Simulation summary

Sb2S3 (R-3c) by HSE06 → calculated Eg 1.53 eV; vs observed: Sb2S3 (orthorhombic, Pnma): band gap 1.72 eV (298 K, direct)
Cs3K2AgSb2 (cesium potassium silver antimonide) (R-3m) by HSE06 → a 6.300 Å, lattice parameter c 29.73 Å, crystal density 4.037 g cm⁻³, ⟨dNN⟩ 3.364 Å, shortest Cs–X distance (X in the first shell) 3.758 Å, maximum first-shell Cs–neighbour separation r_max 4.466 Å
Sr3Si2O7 (I4/mmm) by PBEsol → atomic volume 11.0 Å³/atom
Mg5Cd (Amm2), on the lattice of Mg5In by r2SCAN → ⟨dNN⟩ 3.133 Å, ⟨dNN⟩ (Cd site, 12-fold coordination) 3.161 Å
C26H26Br2N2S3 (P-1) by PET-MAD-S 1.6+D3(BJ) (machine-learned potential) → atomic volume 10.8 Å³/atom; vs observed: volume 11.26 Å³/atom (298 K, diffraction)
AgNi2VS4 (silver nickel vanadium sulfide) (P-42m), -1% biaxial strain in the (001) plane by r2SCAN → magnetization M 0.25 μB per atom
BaNa2GeSSe3 (Cm), +1% biaxial strain in the (001) plane by HSE06 → calculated lowest direct band-gap energy E_dir 2.789 eV, hole effective mass mh* harmonically averaged over directions 1.004 mₑ, ΔE vs. the undeformed cell 0.935 meV atom⁻¹, average of the two in-plane principal stresses (tension taken as positive) 0.502 GPa
PbHg3Te4 (lead mercury telluride) (P-43m) by r2SCAN → enthalpy of formation -0.17 eV per atom
Mg3CdHf4Co6 (Pm) by vdW-DF2 → atomic volume 17.3 Å³/atom
Fe6AlGe2 (P-62m) by PBEsol → electronic density of states near the Fermi level (within about 0.2 eV) 0.840 states/eV per atom, spin polarisation near the Fermi level -40.94 %, Voigt–Reuss–Hill shear modulus 42.59 GPa, isotropic Young's modulus in the Voigt–Reuss–Hill (VRH) scheme 118.0 GPa, C11 250.8 GPa, C12 141.2 GPa
Y2BiC2 (yttrium bismuth carbide) (I4/mmm) by HSE06 → atomic volume 20.5 Å³/atom
RbCl2 (rubidium chloride) (I4/mmm) by r2SCAN+D3(BJ) → hole effective mass mh* harmonically averaged over directions 1.129 mₑ
Ga4Sb3N (Pm-3m) by PET-OMat-S (machine-learned potential) → bulk modulus B 50 GPa
Al3In3P2N3Sb (Pmm2) by MS2 (remark: doubtful: it includes the strain energy of another functional's geometry) → enthalpy of formation -0.24 eV per atom
delta-TaN (Fm-3m) by r2SCAN → electronic density of states near the Fermi level (within about 0.2 eV) 0.407 states/eV per atom
SrAsP2 (P-1) by GW (G₀W₀@r2SCAN) → calculated lowest direct band-gap energy E_dir 1.628 eV